Simulation summary

Q: What does optB86b-vdW give for cubic BaTiO3 (Pm-3m) (-1.5% isotropic strain within the (001) plane)?
A: The me* is 0.56 m₀.
In experiments on unstrained BaTiO3 (P4mm), the electron mass is 6.5 m_e.

Q: What does DFT-PBEsol give for α-Ga2O3 (R-3c) (-1% strain applied along the [0001] axis)?
A: The me* is 0.23 m₀.
Experiment gives Ga2O3 (alpha (corundum, rhombohedral), R-3c) an electron mass of 0.297 m_e (film, in the basal plane, infrared ellipsometry).

Q: What does PBE+SOC give for tetragonal KAlF4 (I-4m2)?
A: The me* is 0.60 m₀.

Task: estimate the DFT-PBE result for YInGa2O6 (Cm) (+2.4% uniaxial strain along [100], other dimensions held).
Answer: me* 0.26 m₀

Q: What does DFT-PBE give for orthorhombic RbO (Immm)?
A: The me* is 0.69 m₀.

Task: estimate the DFT-PBE result for MgAl2N2F2 (F-43m).
Answer: me* 0.27 m₀

Task: estimate the PBE+U result for Hf2ZrTiO8 (Pmm2) (at 4.5 GPa) (remark: doubtful).
Answer: me* 2.67 m₀

Task: estimate the DFT-PBEsol result for monoclinic Sc2YAlN4 (Cm).
Answer: me* 0.25 m₀

Task: estimate the DFT-PBE result for rhombohedral Al4C3 (R-3m) (-0.8% isotropic strain within the (0001) plane).
Answer: me* 0.34 m₀

Q: What does PBE+D3(BJ) give for monoclinic W2Mo2S7Se (Pm) (-1.6% isotropic strain within the (001) plane) (remark: doubtful)?
A: The me* is 0.70 m₀.

Task: estimate the DFT-PBEsol result for monoclinic SnSi3O8 (C2) (at 9 GPa).
Answer: me* 0.52 m₀

Q: What does DFT-PBEsol give for Li4Ti2PbSiO10 (P-4m2)?
A: The me* is 1.93 m₀.

Q: What does DFT-PBE give for cubic KF (Fm-3m) (at 8 GPa)?
A: The me* is 0.53 m₀.

Q: What does PW91 give for tetragonal Ca2TiSiO6 (P4/mmm)?
A: The me* is 0.98 m₀.

Q: What does PW91 give for Al4PAs3 (Cm) (remark: doubtful)?
A: The me* is 0.32 m₀.

Q: What does DFT (LDA) give for orthorhombic CdHgZnS3 (Imm2) (+6.75% shear deformation between [001] and [100])?
A: The me* is 0.08 m₀.

Task: estimate the DFT-PBE result for Ti2N2Se (Cmc21).
Answer: me* 0.90 m₀

Task: estimate the PBE+D3 result for Cd5PbS6 (Cm) (on the lattice of Cd5HgS6).
Answer: me* 0.31 m₀

Q: What does DFT-PBEsol give for tetragonal Na4SSe (P4/mmm) (-2% isotropic strain within the (001) plane)?
A: The me* is 0.25 m₀.

Task: estimate the DFT-r2SCAN result for monoclinic LiBiV2O7 (C2) (+1.6% strain applied along the [001] axis) (remark: doubtful).
Answer: me* 2.11 m₀

Q: What does DFT-PBEsol give for orthorhombic LiScHf2O6 (Pmm2)?
A: The me* is 0.73 m₀.

Task: estimate the DFT-PBE result for Si3N4 (Fd-3m) (on the lattice of Ge3N4).
Answer: me* 0.40 m₀
In the lab, Si3N4 (amorphous) shows an electron mass of 0.5 m_e (film, approximate value).

Q: What does DFT-PBEsol give for tetragonal Ba2ZrSnO6 (P4/mmm) (under biaxial strain of +3.6% in the (110) plane, other dimensions fixed)?
A: The me* is 0.38 m₀.

Task: estimate the PW91 result for an atomically thin sheet of CdF2.
Answer: me* 0.56 m₀

Q: What does DFT-PBEsol give for Al2AsP (F-43m)?
A: The me* is 0.31 m₀.

Task: estimate the LAK result for AsI3 (R-3) (+2% uniaxial strain along [1-100], other dimensions held).
Answer: me* 0.76 m₀

Q: What does WC give for an atomically thin sheet of BiSb5Se9?
A: The me* is 0.11 m₀.

Q: What does GFN1-xTB (tight binding) give for monoclinic GeSi2N4 (Pm) (+3% strain applied along the [100] axis)?
A: The me* is 0.85 m₀.

Task: estimate the DFT-r2SCAN result for delafossite LuAgO2.
Answer: me* 0.52 m₀

Q: What does DFT (LDA) give for monoclinic Y3Sc2InN6 (Cm)?
A: The me* is 0.30 m₀.

Task: estimate the DFT-PBEsol result for Pb4Mg4S7Se (Cm).
Answer: me* 0.61 m₀

Task: estimate the DFT-r2SCAN result for β-K2CO3.
Answer: me* 0.59 m₀